Calculations on Cl7 Ga3 Zr1 in Cm, monoclinic with DFT-HSE06 yield a calculated least direct gap of 3.14 eV and a calculated band gap with spin-orbit coupling of 3.09 eV.
With DFT-HSE06, we obtain for Ni5 O8 in C2/m, monoclinic a calculated least direct gap of 2.33 eV.
Calculations on Cd1 O3 Se1 in P2₁/c, monoclinic with DFT-r2SCAN yield a calculated least direct gap of 4.17 eV.
With DFT-HSE06, we obtain for F6 Li1 Ni1 Rb2 in I4/mmm, tetragonal a calculated least direct gap of 3.29 eV.
With DFT-HSE06, we obtain for Na2ThTe3 in C2/m a calculated least direct gap of 2.28 eV, a calculated band gap with spin-orbit coupling of 2.04 eV and a calculated least direct gap with spin-orbit coupling of 2.17 eV.
Calculations on PrSc3S6 in P21/m with DFT-HSE06 (remark: 4f levels left out) yield a calculated least direct gap of 1.43 eV.
With r2SCAN+rVV10, we obtain for Cl6 Cs1 Li1 Np1 in P3̄1c, trigonal a calculated least direct gap of 1.90 eV and a calculated band gap with spin-orbit coupling of 1.63 eV.
Calculations on La1 O4 Sb1 in P2₁/c, monoclinic with DFT-HSE06 yield a calculated least direct gap of 4.09 eV, a calculated band gap with spin-orbit coupling of 4.05 eV and a calculated least direct gap with spin-orbit coupling of 4.09 eV.
With DFT-r2SCAN, we obtain for colusite-type Cu₁₃TiSb₃S₁₆ a calculated least direct gap of 0.13 eV and a calculated band gap with spin-orbit coupling of 0.10 eV.
With DFT-HSE06, we obtain for Al1 Li1 S2 in Pna2₁, orthorhombic a calculated least direct gap of 5.37 eV and a calculated band gap with spin-orbit coupling of 5.31 eV.
With DFT-HSE06, we obtain for Gd6NiCl10 in P-1 a calculated least direct gap of 1.04 eV.
Experimentally, Ge1 N2 Zn1 (beta-NaFeO2-type orthorhombic, Pna21) has a band gap of 3.4 eV (powder, UV-vis diffuse reflectance). Experimentally, Ge1 N2 Zn1 (orthorhombic, Pna21) has a band gap of 3.3 eV. Calculations on Ge1 N2 Zn1 in I4̄2d, tetragonal with DFT-HSE06 yield a calculated least direct gap of 3.00 eV and a calculated band gap with spin-orbit coupling of 3.00 eV.
With DFT-HSE06, we obtain for FrHgF4 in C2/c a calculated least direct gap of 2.12 eV and a calculated band gap with spin-orbit coupling of 2.06 eV.
With DFT-HSE06, we obtain for Mn1 O8 Sn2 Sr2 in C2/m, monoclinic a calculated least direct gap of 4.24 eV and a calculated band gap with spin-orbit coupling of 4.16 eV.
Calculations on Al1 Bi2 Cs2 K1 in Ibam, orthorhombic with DFT-HSE06 yield a calculated least direct gap of 1.04 eV, a calculated band gap with spin-orbit coupling of 0.56 eV and a calculated least direct gap with spin-orbit coupling of 0.62 eV.
Calculations on Ca6 Mo1 O8 in I4/mmm, tetragonal with DFT-HSE06 yield a calculated least direct gap of 1.87 eV.